First-principles data

With SOGGA, we obtain for Rb2CaMgSb2 in P-4m2 a volume of 36.0 Å³/atom.

Calculations on rhombohedral ordered Sr0.5Ca0.5Te in R3m, No. 160 with MS0 yield a volume of 35.8 Å³/atom.

With HSE12s, we obtain for ScAlIn in F-43m a volume of 23.0 Å³/atom.

Calculations on trigonal CdGeTeO6 in P312, No. 149 with DFT-LDA yield a volume of 11.5 Å³/atom.

With PET-OMAD-S+D3(BJ) (machine-learned potential), we obtain for anatase hafnium(IV) oxide (+2% axial strain in the [001] direction) a volume of 13.7 Å³/atom. When unstrained HfO2 (P21/c) is measured, the volume is 11.53 Å³/atom (diffraction).

With DFT (PBEsol), we obtain for Ni3Ga2Al in P4/mmm a volume of 11.8 Å³/atom.

With DFT (PBEsol), we obtain for tetragonal FeAuNi in I4mm, No. 107 a volume of 13.0 Å³/atom.

With PET-OMat-S (machine-learned potential), we obtain for Pd2Si3 in P63/mmc (-1.2% uniaxial strain along [0001]) a volume of 16.1 Å³/atom.

With BLYP, we obtain for LiCd2GaO4 in I-42m a volume of 14.8 Å³/atom.

With DFT (PBEsol), we obtain for hexagonal BaMgOPo in P63mc, No. 186 ((0001)-plane biaxial strain: +3%) a volume of 28.7 Å³/atom.

With SevenNet-0 (machine-learned potential), we obtain for trigonal LiAgPbF6 in P312, No. 149 a volume of 15.0 Å³/atom.

With HSE06 hybrid DFT, we obtain for rhombohedral Sr2Cu3Sn in R-3m, No. 166 a volume of 22.4 Å³/atom.

Calculations on L12 TiAl3 in Pm-3m (+0.5% biaxial strain in the (001) plane) with DFT (PBEsol) yield a volume of 15.5 Å³/atom.

With DFT (PBEsol), we obtain for Hf2AlN MAX phase in P63/mmc, No. 194 a volume of 15.4 Å³/atom.

Calculations on ramsdellite-type titanium(IV) oxide with HSE06 hybrid DFT yield a volume of 11.4 Å³/atom. In the lab, it shows a volume of 11.43 Å³/atom (diffraction).

Calculations on trigonal In3AlAs2Sb2 in P3m1, No. 156 with r2SCAN meta-GGA yield a volume of 30.3 Å³/atom.

Calculations on tetragonal Cd4SSe2Te in I-4, No. 82 with Stillinger-Weber (force field) yield a volume of 28.4 Å³/atom.

With HSE06 hybrid DFT, we obtain for geikielite (magnesium titanium trioxide) a volume of 10.2 Å³/atom. In the lab, it shows a volume of 10.25 Å³/atom (diffraction).

With DFT (PBEsol), we obtain for monoclinic ScBN2 in P2/m, No. 10 a volume of 9.9 Å³/atom.

Calculations on monoclinic AgAl2S3I in Cm, No. 8 with r2SCAN+SOC yield a volume of 24.6 Å³/atom.

With PET-OMat-S (machine-learned potential), we obtain for orthorhombic Ba2Ir2RhAuB4 in C222, No. 21 a volume of 18.2 Å³/atom.

With WC, we obtain for spinel ZnGa2O4 in Fd-3m a volume of 10.5 Å³/atom.

Calculations on KAgTe in P63/mmc with DFT (PBEsol) yield a volume of 30.9 Å³/atom.

Calculations on Zr3TiSi4 in Pm with HSE06 hybrid DFT yield a volume of 16.8 Å³/atom.